{"formula": "Ti4AgGa7Al4", "sg": "P4/mmm", "case": "(211) surface", "xc": "r²SCAN", "E_surf [J/m^2]": 1.25}
{"formula": "BaZr2Ru3PtAl2", "sg": "P4/nmm, #129", "xc": "r²SCAN", "V/N [Å^3/atom]": 19.7}
{"formula": "Rb2CdO2", "sg": "Cm", "case": "no spin", "xc": "r²SCAN", "E_form [eV per atom]": -1.05}
{"formula": "Fe8SnSe18", "sg": "C2/c, #15", "xc": "PBEsol", "theoretical band gap Eg [eV]": 0.11}
{"formula": "BeAs2O6", "sg": "C2, #5", "xc": "HSE06", "net magnetic moment μ [μB per atom]": 0.00}
{"formula": "CaCr2O4", "sg": "Cmcm", "xc": "HSE06", "net magnetic moment μ [μB per atom]": 0.00}
{"formula": "NiB (111)", "sg": "Cmcm, #63", "xc": "the study of adsorption in HSE06 (starting from r2SCAN's structures)", "adsorption energy E_ads of H at the HSE06 level [eV]": -0.46, "HSE06 adsorption energy of CO [eV]": -1.14, "HSE06-calculated ΔE_H* − ΔE_CO* [eV]": 0.69}
{"formula": "Cs2SnSe2S", "sg": "C2/m", "xc": "r2SCAN+rVV10", "E_form [eV per atom]": -1.13}
{"formula": "BaGa12O19", "sg": "P6_3mc, #186", "xc": "HSE06", "theoretical minimum direct band gap [eV]": 4.11, "theoretical band gap with SOC [eV]": 4.08}
{"formula": "Ca2In2As2Te", "sg": "P6_3/mmc, #194", "xc": "r2SCAN+rVV10", "V/N [Å^3/atom]": 27.9}
{"formula": "UO2(ClO4)2", "sg": "P-1", "xc": "r2SCAN+rVV10", "ρ_calc [g/cm3]": 4.29, "ΔE vs. competing phases [meV per atom]": 122, "atomization energy per atom [eV per atom]": 3.80}
{"formula": "Li3AlP2", "sg": "Cmce", "xc": "r2SCAN+rVV10", "compression modulus [GPa]": 53}
{"formula": "FeCo2Pd3", "sg": "Cmmm", "case": "neutral Fe vacancy, Fe-rich", "xc": "r²SCAN", "ΔEf [eV]": 1.35}
{"formula": "Mg3N6Te2", "sg": "R-3, #148", "xc": "r2SCAN+rVV10", "V/N [Å^3/atom]": 11.6}
{"formula": "NaSn6Ge24WTe32", "sg": "R3m", "xc": "r2SCAN+rVV10", "remark": "the magnetic order is undecided", "largest atomic magnetic moment [Bohr magnetons]": 1.88, "spontaneous magnetization [T]": 0.02, "FM stabilisation energy against the most favourable competing order [meV per magnetic atom]": 1}
{"formula": "NaCo4Al2Te2", "sg": "P4/mmm", "xc": "r²SCAN", "V/N [Å^3/atom]": 17.0}
{"formula": "Ta4CoSe2", "sg": "I4/mmm, #139", "xc": "r2SCAN+rVV10", "compression modulus [GPa]": 88}
{"formula": "ScAu2", "sg": "I4/mmm", "xc": "r²SCAN", "shear modulus G [GPa]": 52}
{"formula": "MgHg2CdTe4 (001)", "sg": "I-42m, #121", "xc": "r2SCAN+rVV10", "ionization potential [eV]": 5.63}
{"formula": "white P", "sg": "P-1", "observed": "band gap = 1.9 eV (fibrous red phosphorus)", "xc": "HSE06", "theoretical band gap Eg [eV]": 3.76}
{"formula": "Zr7W2Ge2C8", "sg": "P6_3/mmc, #194", "xc": "r²SCAN", "E_form [eV per atom]": -0.69}
{"formula": "As3S4Cl", "sg": "Pmn2_1, #31", "case": "pH: 7", "xc": "a Pourbaix diagram (r2SCAN, with tabulated energies of ions and oxides)", "aqueous decomposition free energy ΔG_pbx at 1.23 V and pH 7 [eV per atom]": 4.90, "fraction of atoms, not counting oxygen and hydrogen, that pass into solution or the gas phase at pH 7 and a potential of 1.23 V [%]": 100, "PBR based on oxygen-containing solid products (pH 7, 1.23 V)": 0.0}
{"formula": "LiMoIn26P26", "sg": "R3m, #160", "xc": "r2SCAN+rVV10", "ρ_calc [g/cm3]": 4.81, "ΔE vs. competing phases [meV per atom]": 87, "atomization energy per atom [eV per atom]": 3.41}
{"formula": "W2P", "sg": "Pnma, #62", "xc": "r²SCAN", "ρ_calc [g/cm3]": 14.85, "atomization energy per atom [eV per atom]": 6.67, "D(EF) [per eV per atom]": 0.429}